{"compound": "(100) anti-K2NiF4-type Ca4As2O surface", "system": "4.5-Å-thick slab", "method": "r²SCAN+rVV10", "surface energy [J/m²]": 0.91}
{"compound": "(010) ordered Hf0.5Ti0.5O2 surface", "space_group": "P21/m, monoclinic", "system": "3.6-Å-thick slab", "method": "LDA+U", "electron affinity χ [eV]": 4.09}
{"compound": "GeSi9C4", "space_group": "Cm", "system": "neutral C-on-Si antisite (site 9 of 9), 42-atom cell", "method": "r2SCAN meta-GGA", "D(E) averaged from about 0.4 eV below to about 0.4 eV above E_F [states/eV per atom]": 0.077}
{"compound": "CoNiGeSi", "space_group": "Pmn21", "system": "(010) surface, 10.7 Å film", "method": "AM05", "remark": "doubtful: it includes the strain energy of another functional's geometry", "surface energy [J/m²]": 2.45}
{"compound": "(11-20) MgHg2S2Se surface", "space_group": "P3m1, trigonal", "system": "4.3-Å-thick slab", "method": "HSE06@PBE", "calculated energy band gap [eV]": 3.11}
{"compound": "InGaSSe", "space_group": "R3m, rhombohedral", "system": "two-dimensional crystal, 2 ML", "method": "PBE+D3", "electron affinity χ [eV]": 4.61}
{"compound": "TiS3", "system": "neutral S vacancy (3-fold site) in a sheet, supercell size: 32 atoms", "method": "DFT-LDA", "remark": "doubtful", "ionization energy [eV]": 5.45}
{"compound": "(110) KNaGeF6 surface", "space_group": "F-43m, cubic", "system": "8.8-Å-thick slab", "method": "revPBE+D3(BJ)", "electron affinity χ [eV]": 2.94}
{"compound": "ZnO", "space_group": "P42/mnm", "system": "(110) surface, 13.7 Å film", "expt.": "ZnO (P63mc): electron affinity 4.4 eV (approximate value)", "method": "HSE06@PBE", "electron affinity χ [eV]": 4.66}
{"compound": "ordered Hf0.8Zr0.2Se2", "space_group": "C2/m, monoclinic", "method": "HSE06@PBE", "calculated lowest direct bandgap [eV]": 1.620}
{"compound": "TiGe2O6", "space_group": "C2", "method": "DFT (PBE)", "mean atomic volume [Å³ per atom]": 16.1}
{"compound": "(010) ZrGeO4 surface", "space_group": "Cmmm, orthorhombic", "system": "13.4-Å-thick slab", "method": "MACE-MPA-0 (machine-learned potential)", "surface energy [J/m²]": 0.87}
{"compound": "(100) PtNiAlAs surface", "space_group": "Pmn21, orthorhombic", "system": "7.4-Å-thick slab", "method": "DFT (PBE)", "E_vac − E_F [eV]": 4.70}
{"compound": "Mg2Ti3O8", "space_group": "P63mc, hexagonal", "system": "neutral Mg vacancy (6-fold site), supercell size: 26 atoms", "method": "DFT (PBEsol)", "total spin magnetic moment of the cell [Bohr magnetons]": 2, "max. atomic spin moment m_s [Bohr magnetons]": 0.185}
{"compound": "TiSi3O8", "space_group": "C222, orthorhombic", "method": "rigid-ion Morse (force field)", "remark": "doubtful: it relaxed to a cell whose proportions differ from the given one's by over 8%", "mean atomic volume [Å³ per atom]": 9.6}
{"compound": "GaAl2As3", "space_group": "P3m1", "system": "neutral As vacancy (next to 3 Al and 1 Ga), 24-atom cell", "method": "HSEsol", "remark": "doubtful", "calculated largest gap near E_F [eV]": 0.646, "total spin magnetic moment of the cell [Bohr magnetons]": 0.500, "max. atomic spin moment m_s [Bohr magnetons]": 0.037}
{"compound": "PtNiGe2", "space_group": "Pmc21, orthorhombic", "method": "DFT (PBEsol)", "E_form [eV/atom]": -0.44}
{"compound": "ordered GaSe0.5S0.5", "space_group": "P63mc, hexagonal", "system": "two-dimensional crystal, 1L", "method": "DFT-LDA", "calculated energy band gap [eV]": 2.11}
{"compound": "α-LiAlO2", "space_group": "R-3m", "system": "(11-20) surface, 9.8 Å film", "method": "PBE0@PBE", "calculated lowest direct bandgap [eV]": 5.916}
{"compound": "B4P3N", "space_group": "P-43m, cubic", "method": "DFT (PBE)", "electron effective mass m* [m_0]": 0.47}
{"compound": "RuNiSnSi", "space_group": "Pmn21", "system": "(100) surface, 3.7 Å film", "method": "DFT (PBE)", "E_vac − E_F [eV]": 4.59}
{"compound": "(11-20) ordered AlP0.5Sb0.5 surface", "space_group": "P3m1, trigonal", "system": "6.1-Å-thick slab", "method": "HSEsol", "electron affinity χ [eV]": 4.46}
{"compound": "TiVO4", "space_group": "I-4m2", "method": "DFT-LDA", "remark": "doubtful: it includes the strain energy of another functional's geometry", "E_form [eV/atom]": -3.08}
{"compound": "PdAsBr", "space_group": "P212121", "method": "PET-MAD-S 1.6 (machine-learned potential)", "E_form [eV/atom]": -0.26}
{"compound": "beta-InSe", "space_group": "P63/mmc", "system": "sheet, 2 layers", "expt.": "InSe (layered, R3m): electron affinity 4.45 eV (few layers)", "method": "PBE+D3(BJ)", "electron affinity χ [eV]": 4.60}
{"compound": "Na2SrCdSb2", "space_group": "Pmc21, orthorhombic", "method": "DFT (PBEsol)", "Hill shear modulus [GPa]": 15.46, "Hill Young's modulus E_H [GPa]": 39.85, "Poisson's ratio (Hill)": 0.289, "polycrystalline P-wave velocity [km s⁻¹]": 3.324, "isotropic aggregate V_S [km s⁻¹]": 1.811, "elastic Debye temperature θ_D [K]": 196.3}
{"compound": "Hf4WC5", "space_group": "R-3m, rhombohedral", "system": "Zr replacing Hf (site 1 of 2), sublattice concentration 1/12", "method": "DFT (PBE)", "D(E) averaged from about 0.4 eV below to about 0.4 eV above E_F [states/eV per atom]": 0.184}
{"compound": "(10-10) wurtzite CuI surface", "system": "3.7-Å-thick slab", "expt.": "CuI (F-43m): electron affinity 3 eV", "method": "DFT (PBE)", "electron affinity χ [eV]": 2.93}
{"compound": "PtNiGeSi", "space_group": "P21/m", "method": "DFT (PBE)", "D(E) averaged from about 0.2 eV below to about 0.2 eV above E_F [states/eV per atom]": 0.374}
{"compound": "TiSi", "system": "film, in (100) orientation,, t ≈ 10 Å, outermost Si atoms replaced with Cu", "method": "DFT (PBEsol)", "D(E) averaged from about 0.2 eV below to about 0.2 eV above E_F [states/eV per atom]": 0.859, "spin polarization near E_F [%]": 16.98, "max. atomic spin moment m_s [Bohr magnetons]": 0.334}
{"compound": "HfFeGe", "space_group": "P-62m", "system": "(10-10) surface, 11.2 Å film", "method": "DFT (PBEsol)", "E_vac − E_F [eV]": 4.05}
{"compound": "ordered W0.5Mo0.5Te2", "space_group": "Cm, monoclinic", "system": "two-dimensional crystal, 1L", "method": "rVV10", "calculated energy band gap [eV]": 1.02}